Simulation summary

formula	space group	case	method	remark	calculated bandgap [eV]	lab value
Cu	-	[111] axis strained uniaxially by +1.6%	PBE	-	0.00	unstrained Cu (Fm-3m): band gap 0 eV (a metal, no gap)
Cd₂Cs₂Cl₃Br₃	P-6m2, no. 187	-	HSE06@PBE	-	4.26	-
SiGe	Cm	-	HSE06@PBE	doubtful: the step to a band edge, which was taken from another method's bands, may not hold here	0.66	Si0.5Ge0.5 (alloy, amorphous): optical gap 1.43 eV (film, hydrogenated a-Si,Ge:H, about 50 at.% Ge, magnetron sputtered, Tauc plot)
ordered Sn₀.₅Ge₀.₅Te	R3m, no. 160	ε_biax = -2% in the (0001) plane	PBE	-	0.00	-
PtCoMn₂	P4/mmm, no. 123	-	TPSS	-	0.00	-
MoTi₂HfO₈	Imm2, no. 44	-	PBEsol	-	0.00	-
OsPAs	Pmn2₁, no. 31	under an applied pressure of 2 GPa	HSEsol	-	1.37	-
InS	R3m, no. 160	-	LDA	-	0.66	InS (β, orthorhombic, Pnnm): band gap 2.07 eV (indirect)
monoclinic GaInO₃	C2/m, no. 12	[010] axis strained uniaxially by -0.5%	HSE06@PBE	-	3.38	unstrained GaInO3 (β-Ga2O3 type, C2/m): band gap 3.3 eV (approximate)
KBBF (Be₂KBO₃F₂)	-	-	GW (G0W0 from PBE)	-	9.03	optical gap 8.43 eV (UV absorption edge)
CaNa₂OF₂	P4/mmm, no. 123	ε_biax = +0.5% in the (001) plane	PBEsol	-	2.16	-
InRbH₄	I-4m2, no. 119	-	HSE06@PBE	-	4.40	-
SnCN2	R-3m	-	PBEsol	-	0.37	-
Al₂GaN₃	P3m1, no. 156	ε_biax = +1% in the (0001) plane	rSCAN	-	3.36	Al2GaN3 (alloy, P63mc): band gap 4.87 eV (film, optical transmittance and reflectance)
Sn2SeS3	R-3m	-	WC	-	0.55	-
Rb₂KCs₃Cl₃Br₃	Cmm2, no. 35	ε_biax = +1.2% in the (010) plane	PW91	-	4.06	-